As measured, Ag3AsS3 (R3c) has an optical gap of 2.01 eV (with the transitions taken as indirect, at an unstated temperature, from a Tauc plot). GGA-PBE gives proustite silver orthothioarsenite a calculated largest Eg near the Fermi energy of 0.864 eV and a calculated energy of the lowest unoccupied state relative to the highest occupied state of 0.864 eV.

r2SCAN+rVV10 predicts that a Mg_Si center (site 3 of 5) in ordered Sn0.375Si0.625 (P3m1) (1 in 20) has a N(E) within ~0.4 eV of EF of 0.122 states/eV per atom.

GGA-PBE predicts that Cs3RbGa4S8 (C2) has a cell volume per atom of 32.5 Å³/atom.

GGA-PBE predicts that AgSn2 (I4/mmm) has a cell volume per atom of 24.9 Å³/atom.

r²SCAN predicts that an I_S center (12-fold site) in PbCl2-type thorium disulphide (1 in 16) has an a-axis length of 7.393 Å, a cell length b of 4.297 Å, a length of lattice vector c of 8.838 Å, a ⟨dNN⟩ (dopant site, 12-fold coordination) of 3.315 Å and a relative change in volume per atom of 3.359 %.

optB88-vdW gives a sheet of Hf2ZrS4Te2 (C2/m) (2 layers) an E_vac − E_CBM of 5.20 eV.

RPBE gives the (001) facet of MoCrSi2 (P2_1) (9.4 Å film) (remark: doubtful) a vacuum work function of 3.70 eV.

r²SCAN gives an As_S center (site 1 of 3) in Ag2ZnSnS4 (AZTS) (Pmn2_1) (1 in 16) a total spin magnetic moment of the cell of 1 μ_B and a maximum local spin moment of 0.228 μ_B.

r²SCAN predicts that ordered Ge0.375Sn0.375Si0.25 (Cm) (remark: doubtful: it includes the strain energy of another functional's geometry) has an enthalpy of mixing ΔH_mix from the Cm end members Ge3Si5 and Ge3Sn5 of 67.94 meV per atom.

PBE+D3(BJ) predicts that the (11-20) facet of ordered Cd0.25Zn0.75O (P3m1) (6.6 Å film) has an ionization energy of 5.95 eV.

r²SCAN predicts that a Cd_Ga center (next to 2 N) in Ga4NAs2Sb (Pmm2) (1 in 16) has an a-axis length of 3.842 Å, a cell length b of 7.900 Å, a length of lattice vector c of 5.496 Å, a ⟨dNN⟩ (dopant site, 2-fold coordination) of 2.435 Å and a relative change in volume per atom of 0.921 %.

In the lab, RuAl (Pm-3m) shows a volume of 13.39 Å³/atom (diffraction). GGA-PBEsol predicts that B2 ruthenium monoaluminide (Pm-3m) has a cell volume per atom of 13.2 Å³/atom.

PET-OMat-S (machine-learned potential) gives a neutral Ge-on-Ga antisite in Ga2Al2GeO8 (C2/m) (26-atom cell, from the pure elements) a ΔEf of 2.22 eV.

PET-MAD-S 1.6+D3(BJ) (machine-learned potential) gives Ga6TeSe3S2 (Cm) a bulk modulus of 31 GPa.

PET-OMat-S+D3(BJ) (machine-learned potential) gives a Bi_Se center (site 1 of 3) in ordered InSe0.75S0.25 (P3m1) (1 in 12) an energy of substitution of 1.97 eV.

When ZrO2 (monoclinic, P21/c) is measured, the mean surface energy is 3.4 J/m² (surface enthalpy, anhydrous surface, averaged over facets, calorimetry on nanoparticles). PET-OMAD-S (machine-learned potential) predicts that the (001) facet of baddeleyite (zirconium(IV) oxide) (5.3 Å film) (remark: doubtful: the cells may differ in a second way, such as a distortion that only some of them made, so their differences needn't come from the stated change) has a surface energy per unit area of 1.31 J m⁻².

optB88-vdW predicts that a freestanding sheet of NbSe2 (niobium(IV) selenide) (R-3m) (2 layers) has a cleaving energy of 0.43 J m⁻².

PBE+D3(BJ) predicts that a Ta_Hf center (site 2 of 2) in Hf2ZrSe3Te3 (P3m1) (1 in 8) has a N(E) within ~0.4 eV of EF of 0.279 states/eV per atom.

Experimentally, ZnO (P63mc) has a volume of 11.80 Å³/atom (diffraction). LDA predicts that ZnO (zinc monoxide) (F-43m) has a cell volume per atom of 11.5 Å³/atom.

PBE+D3(BJ) predicts that InAl2P3 (Imm2) (remark: doubtful: it includes the strain energy of another functional's geometry) has a heat of formation of -0.44 eV per atom.

r²SCAN predicts that the (110) facet of hieratite (KSF) (5.8 Å film) has an E_vac − E_CBM of 0.93 eV.

GGA-PBE predicts that the (11-20) facet of WTi3C4 (R-3m) (7.7 Å film) has an avg. NN distance rNN of 2.075 Å, a film thickness t from the outermost nuclear positions of 6.238 Å and a shortest nearest-neighbor distance of 2.003 Å.

SevenNet-l3i5+D3(BJ) (machine-learned potential) gives a neutral Va_O center (next to 2 La and 2 Y) in LaY2LuO6 (Pm) (30-atom cell, from the pure elements) a ΔEf of 7.00 eV.

GGA-PBE predicts that ordered Mg0.5Zn0.5Se (P6_3mc) has an a-axis length of 4.148 Å, a length of lattice vector c of 13.56 Å, a crystal density of 4.071 g/cc, an avg. NN distance rNN of 2.512 Å and a shortest nearest-neighbor distance of 2.485 Å.